First-principles data

PET-OMat-S (machine-learned potential) predicts that R8 Ge (space group R-3) (at 2.5 GPa) has a cell volume per atom of 21 A^3/atom. When Ge (Fd-3m) at ambient pressure is measured, the volume is 22.63 Å³/atom (298 K, diffraction).
LDA+U predicts that Li3TiAl2O6 (space group C2/m) has a net spin moment of 0.1 μ_B/atom.
r2SCAN meta-GGA gives Ga4AsSb3 (space group Amm2) a cell volume per atom of 27 A^3/atom.
TPSS gives HgBrI (space group P-4m2) (lattice parameters set to HgClI values) a calculated Eg of 0.9 eV. Experimentally, unstrained HgBrI (alloy, Cmc21) has a band gap of 2.7 eV (approximate absorption edge from UV-vis diffuse reflectance).